Computed values

formula & space group & system & expt. & theory & remark & result \\
\hline
GaAl2As3 & Imm2 & at 6 GPa & - & GFN1-xTB (tight binding) & - & V/N 20.8 A^3/atom \\
tetragonal O3W & #129 & +0.75% uniaxial strain parallel to [001] & unstrained O3W (P21/c): electron mass = 0.9 m_e (298 K, approximate value) & r2SCAN+rVV10 & doubtful & electron band mass 0.26 m₀ \\
C2NbTi & #166 & - & - & r2SCAN & - & lattice parameter a 3.121 Å; unit-cell parameter c 15.25 Å; D_calc 6.380 g/cc; avg. NN distance rNN 2.198 Å \\
CaCd2Mg2O6Zn & #8 & - & - & r2SCAN & - & total (electronic + ionic) dielectric constant 7.9 \\
rock-salt NaBr & Fm-3m & +2.4% biaxial strain in the (001) plane, other dimensions held & unstrained NaBr (Fm-3m): electronic permittivity = 2.59, refractive index = 1.616 (at 2000 nm) & PBE & - & lowest zone-center optical phonon frequency (negative if imaginary) 101.9 cm^-1; one-third of the trace of the high-frequency dielectric tensor 2.783; direction-averaged n(0) 1.668; birefringence n∥ − n⊥ relative to the optic axis 0.000 \\
Ba2LaNbO6 & #225 & - & Ba2LaNbO6 (C2/m): volume = 16.10 Å³/atom (diffraction) & PET-OMat-S (machine-learned potential) & - & V/N 16.9 A^3/atom \\
calcite-type BO3V & #167 & ISPIN = 1 & - & WC & doubtful: it includes the strain energy of another functional's geometry & energy relative to the ferromagnetically initialized configuration 831.2 meV per V atom \\
rocksalt GeS & #225 & at 15 GPa & - & PET-OMAD-S (machine-learned potential) & without LO-TO splitting & highest Γ-point phonon frequency 153 cm^-1 \\
Ge2PbSi & #8 & ordering with P1 symmetry, 50% of pairs unlike & - & PET-OMat-S (machine-learned potential) & - & ΔEf 0.24 eV atom⁻¹ \\
BN2Sc & #156 & in the AlBN2 lattice & - & PBE & - & computed band gap Eg 1.70 eV \\
S5Se2Zn7 & #119 & under +1.12% shear between [001] and [100] & - & PBEsol+D3 & - & directionally averaged hole effective mass (harmonic mean) 0.370 m₀ \\
AgAuGa4 & #31 & - & - & PBEsol & - & lattice parameter a 3.565 Å; cell length b 7.005 Å; unit-cell parameter c 8.448 Å; D_calc 9.190 g/cc; avg. NN distance rNN 2.644 Å; shortest Au–neighbor distance in the first coordination shell 2.578 Å \\
Mg2Zn3O5 & Imm2 & -2.25% biaxial strain in the (001) plane, other dimensions held & - & LDA & - & strain energy 11.82 meV/atom; average in-plane stress (σxx + σyy)/2 (tensile > 0) -7.646 GPa \\
face-centered cubic Au & - & at 8 GPa & Au (Fm-3m) at ambient pressure: density = 19.3 g/cm³ (pure); Au (fcc, Fm-3m) at ambient pressure: a = 4.079 Å (298 K, X-ray diffraction) & PBEsol & - & lattice parameter a 4.027 Å; D_calc 20.03 g/cc; avg. NN distance rNN 2.848 Å; shortest Au–neighbor distance in the first coordination shell 2.848 Å; longest Au–X distance (X = first-shell neighbor) 2.848 Å; ΔV/V -3.957 % \\
ordered Cd0.2Zn0.8S0.2Se0.8 & #160 & - & - & r2SCAN & - & directionally averaged hole effective mass (harmonic mean) 0.401 m₀ \\
ordered W0.5Mo0.5O3 & - & sheet & - & PBE & doubtful & CBM depth below vacuum 7.49 eV \\
InSe & - & sheet & - & PBEsol & - & computed minimum direct band gap 2.007 eV \\
O2V & #62 & - & O2V (P21/c): volume = 9.84 Å³/atom (diffraction) & PET-OMat-S (machine-learned potential) & doubtful: it relaxed to a cell whose proportions differ from the given one's by over 8% & V/N 16.5 A^3/atom \\
O6ReW & - & sheet & - & PBEsol & doubtful & avg. NN distance rNN 1.810 Å; average distance from the Re site to the atoms in its nearest-neighbour shell 1.699 Å \\
Hf2N3Zr2 & #160 & - & - & PBEsol & - & V/N 13.2 A^3/atom \\
beta-NaS & - & at 2 GPa & NaS (R-3m) at ambient pressure: volume = 26.23 Å³/atom (diffraction) & SevenNet-l3i5 (machine-learned potential) & - & V/N 21.0 A^3/atom \\
CGaTa2 MAX phase & - & - & - & PBEsol & - & electronic DOS in a window of about ±0.2 eV centered on the Fermi energy 0.378 states/eV per atom \\
Se2Si & #72 & in the SiS2 lattice & unstrained Se2Si (bulk chain structure of edge-sharing tetrahedra, Ibam): highest zone-centre phonon = 515 cm⁻¹ (Raman) & PET-MAD-S 1.6+D3(BJ) (machine-learned potential) & without LO-TO splitting & highest Γ-point phonon frequency 535 cm^-1 \\
AlAsBN & #187 & - & - & PET-OMAD-S+D3(BJ) (machine-learned potential) & - & ΔEf -0.14 eV atom⁻¹ \\
hexagonal CuSe & - & (0001) in-plane biaxial strain of +0.75% & unstrained CuSe (P63/mmc): volume = 19.31 Å³/atom (diffraction) & MACE-MPA-0 (machine-learned potential) & - & V/N 20.8 A^3/atom \\
AuBiSe2 & #156 & - & - & PBE+D3(BJ) & doubtful & lattice parameter a 4.332 Å \\
GaSbTe3 & C2/m & - & - & PBE+D3(BJ) & - & electronic DOS in a window of about ±0.2 eV centered on the Fermi energy 0.370 states/eV per atom \\
O6Sb2W & #41 & (010) in-plane biaxial strain of -1% & unstrained O6Sb2W (P-1): volume = 14.04 Å³/atom (295 K, diffraction) & PET-OMat-S (machine-learned potential) & doubtful: it relaxed to a cell whose proportions differ from the given one's by over 8% & V/N 14.3 A^3/atom \\
ordered Ba0.5Ca0.5HfO3 & #123 & - & - & MS2 & doubtful & directionally averaged hole effective mass (harmonic mean) 1.235 m₀ \\
ordered LiNb0.5Ta0.5O3 & #148 & - & - & WC & doubtful: it includes the strain energy of another functional's geometry & ΔEf -2.67 eV atom⁻¹ \\
Ni3Pd3Sn2 & #25 & - & - & PBEsol & - & electronic DOS in a window of about ±0.2 eV centered on the Fermi energy 0.552 states/eV per atom \\
As2CoMn & #31 & at 8 GPa & - & PBEsol & - & electronic DOS in a window of about ±0.2 eV centered on the Fermi energy 0.783 states/eV per atom; spin polarisation in the vicinity of the Fermi level -64.50 %; maximum local spin moment 1.182 μB \\